vdW-DF-cx run on hcp Tm in No. 194 finished: speed of sound for longitudinal waves = 3.08 km s⁻¹, transverse sound velocity = 1.83 km s⁻¹, θ_D = 197 K [expt.: longitudinal speed of sound 3.009 km/s (293 K), transverse speed of sound 1.809 km/s (293 K), Debye temperature 200 K (compiled low-temperature limit)]
an optimally tuned hybrid with spin-orbit coupling run on thio-LISICON Li4GeS4, structure relaxed at the r²SCAN level finished: calculated bandgap = 4.64 eV [expt.: band gap 4.13 eV (orthorhombic)]
rVV10 run on α-NiS finished: volume = 14.1 Å³ per atom [expt.: volume 13.71 Å³/atom (300 K, diffraction)]
CAM-B3LYP run on CdI2-type GeI2, geometry optimized at the r²SCAN+rVV10 level finished: calculated direct band gap = 5.15 eV [expt.: band gap 2.59 eV (optical measurement)]
r2SCAN+D4 run on Gd5Si3 in P63/mcm finished: unit-cell parameter a = 8.591 Å, cell length c = 6.335 Å [expt.: a = 8.51 Å]
hybrid DFT (HSE06) run on monoclinic TiS3 in No. 11 finished: ΔH_f = -1.09 eV atom⁻¹
r2SCAN0 run on ThSi in Pnma finished: unit-cell parameter a = 7.920 Å, b = 4.149 Å, cell length c = 5.924 Å [expt.: a = 7.88, b = 4.15, c = 5.89 Å (diffraction, on the paper's own axes)]
r2SCANh run on wurtzite GaN in P63mc (remark: without LO-TO splitting) finished: highest-frequency Γ mode without LO–TO splitting = 711 cm⁻¹ [expt.: highest zone-centre phonon 692 cm⁻¹ (300 K, inelastic x-ray scattering)]